Simulation summary

Co2FeAl (Fm-3m) by r2SCAN meta-GGA -> largest local moment 2.93 Bohr magnetons, magnetization 1.29 T, modulus of the electron spin polarization P(EF) 64 %; vs expt.: saturation magnetisation = 1.23 T (bulk); CoFe0.5Al0.5 (Pm-3m): ordered moment = 2.68 μB (film, 10 nm, for Fe, 300 K, XMCD sum rules)
BiCo2O6 (P-31m) by r2SCAN meta-GGA (remark: the magnetic order is undecided) -> largest local moment 0.43 Bohr magnetons, magnetization 0.17 T, modulus of the electron spin polarization P(EF) 72 %, energy of the lowest non-ferromagnetic order relative to the ferromagnetic state 4 meV per magnetic atom
ordered Rb0.5Na3.5CoO3 (C2/m) by r²SCAN+U -> largest local moment 2.37 Bohr magnetons, magnetization 0.00 T, energy of the lowest non-ferromagnetic order relative to the ferromagnetic state -6 meV per magnetic atom
Gd2O2Te (I4/mmm) by r2SCAN meta-GGA -> largest local moment 6.85 Bohr magnetons, magnetization 0.00 T, energy of the lowest non-ferromagnetic order relative to the ferromagnetic state -5 meV per magnetic atom
Ca14CuHgO16 (Pmmm) by r²SCAN+U -> largest local moment 0.64 Bohr magnetons, magnetization 0.00 T, energy of the lowest non-ferromagnetic order relative to the ferromagnetic state -10 meV per magnetic atom
B2Fe5 (Cmmm) by r²SCAN+rVV10 -> largest local moment 2.82 Bohr magnetons, magnetization 2.10 T, modulus of the electron spin polarization P(EF) 7 %, energy of the lowest non-ferromagnetic order relative to the ferromagnetic state 33 meV per magnetic atom
Fe8MnO16Zn3 (R3m) by r²SCAN+U -> largest local moment 4.01 Bohr magnetons, magnetization 0.00 T, energy of the lowest non-ferromagnetic order relative to the ferromagnetic state -65 meV per magnetic atom
L12 MnZn3 (Pm-3m) by r2SCAN meta-GGA -> largest local moment 3.55 Bohr magnetons, magnetization 0.00 T, modulus of the electron spin polarization P(EF) 0.00 %, energy of the lowest non-ferromagnetic order relative to the ferromagnetic state -39 meV per magnetic atom; vs expt.: MnZn3 (α): ordered moment = 2.5 μB (for Mn, neutron diffraction)
Ni5V (C2/m) by r2SCAN meta-GGA (remark: the magnetic order is undecided) -> largest local moment 0.25 Bohr magnetons, magnetization 0.10 T, modulus of the electron spin polarization P(EF) 23 %, energy of the lowest non-ferromagnetic order relative to the ferromagnetic state 0.0 meV per magnetic atom
CClGdN2 (P21/m) by r2SCAN meta-GGA -> largest local moment 6.91 Bohr magnetons, magnetization 0.00 T, energy of the lowest non-ferromagnetic order relative to the ferromagnetic state -1 meV per magnetic atom
Y9In3O2 (P-3m1) by r2SCAN meta-GGA (remark: the magnetic order is undecided) -> largest local moment 0.16 Bohr magnetons, magnetization 0.11 T, modulus of the electron spin polarization P(EF) 15 %, energy of the lowest non-ferromagnetic order relative to the ferromagnetic state 3 meV per magnetic atom
AlTi4 (Imma) by r2SCAN meta-GGA -> largest local moment 0.97 Bohr magnetons, magnetization 0.00 T, modulus of the electron spin polarization P(EF) 0.00 %
AlNiPd4 (Cmmm) by r2SCAN meta-GGA -> largest local moment 0.89 Bohr magnetons, magnetization 0.00 T, modulus of the electron spin polarization P(EF) 0.00 %, energy of the lowest non-ferromagnetic order relative to the ferromagnetic state -11 meV per magnetic atom
AlCo5Sc12 (Immm) by r2SCAN meta-GGA -> largest local moment 1.20 Bohr magnetons, magnetization 0.00 T, modulus of the electron spin polarization P(EF) 0.00 %
SmSnZr (I4/mmm) by r2SCAN meta-GGA (remark: 4f moments left out) -> largest local moment 0.69 Bohr magnetons, magnetization 0.24 T, modulus of the electron spin polarization P(EF) 23 %, energy of the lowest non-ferromagnetic order relative to the ferromagnetic state 65 meV per magnetic atom
Cr5Li4O16Ti3 (Cm) by r²SCAN+U -> largest local moment 2.47 Bohr magnetons, magnetization 0.59 T, energy of the lowest non-ferromagnetic order relative to the ferromagnetic state 1 meV per magnetic atom
Co2Ga3Y (P6/mmm) by r2SCAN meta-GGA -> largest local moment 0.92 Bohr magnetons, magnetization 0.00 T, modulus of the electron spin polarization P(EF) 0.00 %, energy of the lowest non-ferromagnetic order relative to the ferromagnetic state -14 meV per magnetic atom
Ce6NbO12 (R-3) by r2SCAN meta-GGA (remark: the magnetic order is undecided) -> largest local moment 0.77 Bohr magnetons, magnetization 0.20 T, modulus of the electron spin polarization P(EF) 100 %, energy of the lowest non-ferromagnetic order relative to the ferromagnetic state 2 meV per magnetic atom
Mg2CrNb2O8 (C2/c) by r2SCAN meta-GGA -> largest local moment 2.82 Bohr magnetons, magnetization 0.33 T, energy of the lowest non-ferromagnetic order relative to the ferromagnetic state 1 meV per magnetic atom
YCo3 (R-3m) by r2SCAN meta-GGA -> largest local moment 1.87 Bohr magnetons, magnetization 0.80 T, modulus of the electron spin polarization P(EF) 51 %, energy of the lowest non-ferromagnetic order relative to the ferromagnetic state 62 meV per magnetic atom; vs expt.: ordered moment = 0.55 μB (single crystal, for Co, polarised neutron diffraction), saturation moment per atom = 0.38 μB (crystalline, average Co moment)
CrN5Ti4 (I4/mmm) by r2SCAN meta-GGA -> largest local moment 2.29 Bohr magnetons, magnetization 0.29 T, modulus of the electron spin polarization P(EF) 17 %, energy of the lowest non-ferromagnetic order relative to the ferromagnetic state 6 meV per magnetic atom
Co2Y2Zn (Immm) by r2SCAN meta-GGA -> largest local moment 1.43 Bohr magnetons, magnetization 0.26 T, modulus of the electron spin polarization P(EF) 16 %, energy of the lowest non-ferromagnetic order relative to the ferromagnetic state 24 meV per magnetic atom
Cd6MnO8 (Fm-3m) by r2SCAN meta-GGA -> largest local moment 2.62 Bohr magnetons, magnetization 0.00 T, energy of the lowest non-ferromagnetic order relative to the ferromagnetic state -4 meV per magnetic atom
O4RhSr2 (I4/mmm) by r2SCAN meta-GGA (remark: the magnetic order is undecided) -> largest local moment 0.57 Bohr magnetons, magnetization 0.13 T, modulus of the electron spin polarization P(EF) 91 %, energy of the lowest non-ferromagnetic order relative to the ferromagnetic state 0.0 meV per magnetic atom